{"compound": "trigonal Sc3RuPt2", "space_group": "P-3m1", "system": "(10-10) slab, 7.9 Å film", "method": "r²SCAN+SOC", "DOS within ~0.2 eV of EF [states/eV per atom]": 0.535}
{"compound": "orthorhombic Ba3Au3In6SiGe2", "space_group": "Fmm2", "method": "PBEsol", "formation enthalpy [eV per atom]": -0.53}
{"compound": "monoclinic MgAu3Cu", "space_group": "C2/c", "system": "Sn(Mg) defect, 1 in 6", "method": "PET-OMAD-S (machine-learned potential)", "substitution energy [eV]": 1.21}
{"compound": "Cs2GeAs2", "space_group": "Ibam", "method": "HSE06", "computed maximum bandgap in the neighbourhood of the Fermi energy [eV]": 1.631, "computed E_LUMO − E_HOMO [eV]": 1.631}
{"compound": "orthorhombic Ti5In", "space_group": "Amm2", "method": "SevenNet-l3i5 (machine-learned potential)", "formation enthalpy [eV per atom]": -0.10}
{"compound": "monoclinic Be6Hg2MgZn3Te12", "space_group": "Cm", "method": "HSE06", "average distance between Zn and its 4 nearest neighbours [Å]": 2.630, "average distance between Mg and its 4 nearest neighbours [Å]": 2.718}
{"compound": "tetragonal FePtCu2", "space_group": "I-4m2", "method": "SevenNet-0 (machine-learned potential)", "C44 [GPa]": 64.15, "ν_VRH": 0.380, "aggregate compressional wave velocity VP [km/s]": 4.157, "polycrystalline shear wave velocity [km/s]": 1.830, "Debye characteristic temperature from elastic data [K]": 262.4}
{"compound": "trigonal TaSn3S2Se6", "space_group": "P3m1", "method": "r²SCAN", "DOS within ~0.4 eV of EF [states/eV per atom]": 0.206}
{"compound": "monoclinic Ba2Zr6O13", "space_group": "C2/m", "method": "SOGGA", "DOS within ~0.4 eV of EF [states/eV per atom]": 0.185}
{"compound": "rhombohedral Mg4Cu2Zn", "space_group": "R-3m", "system": "(0001) slab, 7.0 Å film", "method": "r²SCAN", "remark": "doubtful", "DOS within ~0.2 eV of EF [states/eV per atom]": 0.360}
{"compound": "hexagonal Zr2Zn2GaAl", "space_group": "P-6m2", "system": "(11-20) slab, 8.5 Å film", "method": "r²SCAN", "DOS within ~0.2 eV of EF [states/eV per atom]": 0.529}
{"compound": "monoclinic In6GaTe6Se", "space_group": "Cm", "system": "Ga(Te)^{×} defect (site 1 of 6), 42-atom cell, from the pure elements", "method": "HSE06", "remark": "doubtful: it includes the strain energy of another functional's geometry", "E_form [eV]": 0.14}
{"compound": "MgZrAu6", "space_group": "C2/m", "system": "neutral Au-on-Zr antisite, 32-atom cell", "method": "TM", "DOS within ~0.4 eV of EF [states/eV per atom]": 0.375}
{"compound": "hexagonal V2Cl3Br3", "space_group": "P-62m", "method": "LDA", "DOS within ~0.4 eV of EF [states/eV per atom]": 0.669, "spin polarization near EF [%]": 74.13, "largest atomic spin magnetic moment [Bohr magnetons]": 1.752}
{"compound": "monoclinic YSc2In3Te6", "space_group": "C2/m", "system": "I(Te) defect (site 1 of 2), 1 in 18", "method": "HSE06", "substitution energy [eV]": 0.81}
{"compound": "rhombohedral RbPt2Se3", "space_group": "R-3m", "system": "V(Rb)^{×} defect, 24-atom cell", "method": "TASK", "computed maximum bandgap in the neighbourhood of the Fermi energy [eV]": 1.453, "computed E_LUMO − E_HOMO [eV]": 0.000}
{"compound": "orthorhombic Cs4Au2AsP", "space_group": "Amm2", "method": "LDA", "electron band mass [m₀]": 0.41}
{"compound": "L12 Ni3Ge", "space_group": "Pm-3m", "system": "(311) slab, 4.3 Å film", "method": "WC", "electron work function [eV]": 4.62}
{"compound": "tetragonal LaRhGeO", "space_group": "P4/nmm", "method": "MACE-MPA-0 (machine-learned potential)", "formation enthalpy [eV per atom]": -2.02}
{"compound": "orthorhombic Ta5Ru6Ni", "space_group": "Immm", "system": "(001) slab, 19.1 Å film", "method": "HSE06", "DOS within ~0.2 eV of EF [states/eV per atom]": 0.369}
{"compound": "half-Heusler YPdBi", "method": "r²SCAN", "lattice parameter along the a axis [Å]": 6.687, "experiment": "a = 6.638 Å (half-Heusler C1b, powder XRD)"}
{"compound": "cubic YRhCd4", "space_group": "F-43m", "method": "CAM-B3LYP", "average volume per atom [Å³/atom]": 20.3}
{"compound": "tetragonal Hf8Al", "space_group": "I4/mmm", "system": "(001) slab, 6.4 Å film", "method": "r²SCAN", "surface energy per unit area [J/m^2]": 1.86}
{"compound": "hexagonal Nb2RuCo3", "space_group": "P6_3/mmc", "system": "(10-10) slab, 4.1 Å film", "method": "r²SCAN", "DOS within ~0.2 eV of EF [states/eV per atom]": 0.932, "spin polarization near EF [%]": -13.63, "largest atomic spin magnetic moment [Bohr magnetons]": 1.809}
{"compound": "hexagonal TaRuCo", "space_group": "P6_3/mmc", "system": "(10-10) slab, 10.9 Å film", "method": "PBEsol", "electron work function [eV]": 4.12}
{"compound": "tetragonal Ca2Ru4B2Sn3Si", "space_group": "I4mm", "method": "PET-OMat-S (machine-learned potential)", "polycrystalline shear wave velocity [km/s]": 2.967, "Debye characteristic temperature from elastic data [K]": 376.0}
{"compound": "hexagonal Ba5Al5Sn", "space_group": "P-6m2", "system": "Bi(Sn) defect, 1 in 4", "method": "HSEsol", "DOS within ~0.4 eV of EF [states/eV per atom]": 0.267}
{"compound": "HfPtSe3Te", "space_group": "Pm", "method": "r²SCAN+D3(BJ)", "remark": "doubtful: the gap is so narrow that the bands may be crossed or inverted", "computed energy gap [eV]": 0.12}
{"compound": "orthorhombic Hf2MoPtSi2", "space_group": "Pmn2_1", "system": "(100) slab, 11.1 Å film", "method": "HSE06", "computed energy gap [eV]": 0.00}
{"compound": "tetragonal NiAlS2", "space_group": "I-42d", "method": "r²SCAN", "computed energy gap [eV]": 0.00}
{"compound": "orthorhombic LaTiO3", "system": "(100) slab, 11.2 Å film", "method": "optPBE-vdW", "remark": "doubtful: it includes the strain energy of another functional's geometry", "surface energy per unit area [J/m^2]": 1.30}
{"compound": "monoclinic PbSn4Se5", "space_group": "C2/m", "system": "(100) slab, 12.2 Å film", "method": "SG4", "remark": "doubtful: it includes the strain energy of another functional's geometry", "surface energy per unit area [J/m^2]": 0.33}